Computed values

formula	space group	method	atomic volume [Å³ per atom]	experimental value
Ag2Ca2F2SeTe	#99	SevenNet-l3i5 (machine-learned potential)	20	-
MgTiNi2Bi2	I-42d	GGA-PBEsol	19	-
AgY	#166	LDA	22	AgY (Pm-3m): volume = 23.52 Å³/atom (diffraction)
Au6Bi2Ge	#164	GGA-PBEsol	20	-
ordered Bi2Se1.5Te1.5	#8	rev-vdW-DF2	32	-
Ba3Ga4Si2	#12	r²SCAN	27	-
Al3PtTaTi	#186	GGA-PBEsol	15	-
Co3Cr	#194	MEAM (force field)	11	-
Ca2Se2SiTe2	#65	CAM-B3LYP	32	-
Ni2Ga2Al	P-3m1	LDA	13	-
MgY4Zn2Al	R-3m	r2SCAN+D3(BJ)-ATM	24	-
ordered In0.25Al0.5Ga0.25As0.5P0.5	#25	r²SCAN	23	-
HfNTi	#156	GGA-PBEsol	14	-
NaPSe3	C2/m	r²SCAN	27	-
MgSn4Te5	R-3m	r²SCAN	31	-
ordered Cs2PbCl2I0.5Br1.5	#38	BEEF-vdW	45	-